Formula, Symmetry, Case, lab value, Functional, Remark, Result
BrClGe4P2, -, atomically thin sheet, -, r2SCAN, doubtful, electron affinity 4.18 eV
hexagonal lanthanum oxysulfide, -, -, volume = 19.70 Å³/atom (diffraction), PBEsol, -, volume 19.3 Å³/atom
ordered Ta0.5Nb0.5N, Imm2, "V_N^{×}, 32-atom cell, from the pure elements", -, SevenNet-l3i5 (machine-learned potential), -, formation energy 3.71 eV
InBi (indium bismuthide), -, "(100) slab, about 7 Å thick, with P for the outermost Bi", -, PBE, -, electron affinity 4.35 eV
luzonite-type InGa3P4, P-43m, -, -, MACE-MPA-0 (machine-learned potential), -, longitudinal speed of sound in a polycrystal 5.627 km/s; transverse speed of sound in a polycrystal 3.113 km/s; elastic Debye temperature 366.5 K
ordered GaSe0.75S0.25, P3m1, "V_S^{×}, 32-atom cell, from the pure elements", -, MACE-MPA-0+D3(BJ) (machine-learned potential), -, formation energy 3.12 eV
ordered Ge0.75Si0.25, R-3m, "V_Ge^{×} (site 2 of 3), under +1% of biaxial strain in the (0001) plane ({111} on the underlying cubic axes), 32-atom cell, Ge-rich", -, WC, doubtful: it includes the strain energy of another functional's geometry, formation energy 2.34 eV
Sn2ZnO3, P21/m, "Ga substituting for Zn, 1 in 4", -, LDA, -, calculated widest gap near the Fermi level 0.278 eV; calculated gap between filled and empty levels 0.133 eV
PbSiC2, R3m, "(11-20) surface, 8.5 Å film", -, PBEsol, -, surface energy 1.41 J/m2
NbN (niobium nitride), I4_1md, "(110) surface, 7.2 Å film", "bulk NbN (phase not stated): band gap = 0 eV (a metal, no gap)", HSE06@PBE, -, calculated band gap 0.45 eV
BBe2F2KO3, R32, "V_Be^{×}, 36-atom cell, from the pure elements", -, PBE, doubtful: it includes the strain energy of another functional's geometry, formation energy 9.79 eV
InN (indium nitride), -, "Pb_In, 25% Pb", -, PBE, doubtful, net spin moment of the cell 0.086 μB; largest spin moment on one atom 0.036 μB
InAlPSb, R3m, "(11-20) surface, 8.4 Å film", -, PBEsol, -, calculated smallest direct gap 1.017 eV
C3N8Si3, Pm, "V_N^{×} (site 4 of 8), 42-atom cell, from the pure elements", -, PBEsol, -, formation energy 2.14 eV
CdGa4MgO8, R3m, -, -, GFN1-xTB (tight binding), doubtful: the cell and its end members may not have kept one structure, energy of mixing from MgGa2O4 and CdGa2O4 in the R3m structure -22.79 meV/atom
Al2Bi3Ga, Imm2, "(010) surface, 6.7 Å film", -, revPBE, doubtful: it includes the strain energy of another functional's geometry, surface energy 0.36 J/m2
Al2CuNi, P4/mmm, "(110) surface, 10.4 Å film", -, PBE, -, surface energy 1.26 J/m2
NbS4Sb, P-6m2, "Sn_Nb, 1 in 4", -, MACE-MPA-0 (machine-learned potential), doubtful: it includes the strain energy of another functional's geometry, substitution energy 2.87 eV
Cd3Mg3S4Se2, Cm, "Cd_Mg^{×} (next to 5 S and 1 Se), 36-atom cell", -, PBEsol, -, mean outward shift of the defect site's first shell of neighbours 0.050 Å; largest shift of a host atom 0.064 Å
Bi2CdSi, I-42d, "(110) surface, 11.5 Å film", -, PBEsol, -, ionization potential 4.26 eV
Bi2Te3 (bismuth telluride), R-3m, -, "a = 4.39, c = 30.6 Å (tellurobismuthite), density = 7.85 g/cm³ (rhombohedral)", PBE+D3(BJ), -, lattice constant a 4.384 Å; lattice constant c 30.12 Å; density 7.957 g/cm³; mean distance to the nearest neighbour 3.102 Å; mean spacing of the layers 10.04 Å
D023 zirconium trialuminide, I4/mmm, "Al_Zr^{×}, 40-atom cell", -, r2SCAN, -, mean outward shift of the defect site's first shell of neighbours -0.031 Å; largest shift of a host atom 0.077 Å
α-germanium telluride, R3m, "(11-20) surface, 8.3 Å film", "bulk GeTe (distorted rock salt, R3m): band gap = 0.6 eV", HSE06@PBE, -, calculated band gap 0.91 eV
Mg2SiGeO6, R3, "In substituting for Si, 1 in 4", -, r2SCAN, -, lattice constant a 4.922 Å; lattice constant c 13.74 Å; mean distance from the doped site to its 6 nearest neighbours 2.107 Å; change in volume per atom 4.333 %
GeS2 (germanium disulfide), P4_2/nmc, -, "a = 3.469, c = 10.975 Å (powder, Rietveld refinement)", PBE+D3(BJ), -, lattice constant a 3.490 Å; lattice constant c 10.83 Å
Pb2Rh, I4/mcm, "(101) surface, 8.8 Å film", -, r2SCAN, -, surface energy 0.58 J/m2
ordered Sn0.5Ge0.5O2, P2_1/c, -, -, PBE, -, volume 11.3 Å³/atom
Ge3Si2Sn, Imm2, "(010) surface, 6.1 Å film, hydrogen-capped", -, r2SCAN, -, electron affinity 3.15 eV
YGa2Sc9N12, C2/m, -, -, PBE, -, volume 11.6 Å³/atom
STaTe, R3m, "atomically thin sheet, 2 layers", -, PBE+D3(BJ), -, mean distance to the nearest neighbour 2.577 Å; height between the outermost atoms 9.724 Å; mean spacing of the layers 6.340 Å
ordered Ga0.25Al0.75As, R3m, "(11-20) surface, 8.0 Å film", -, PBE+D3, doubtful: it includes the strain energy of another functional's geometry, surface energy 0.90 J/m2
P2TaV, Imm2, "(010) surface, 6.6 Å film", -, PET-OMat-S (machine-learned potential), -, surface energy 2.52 J/m2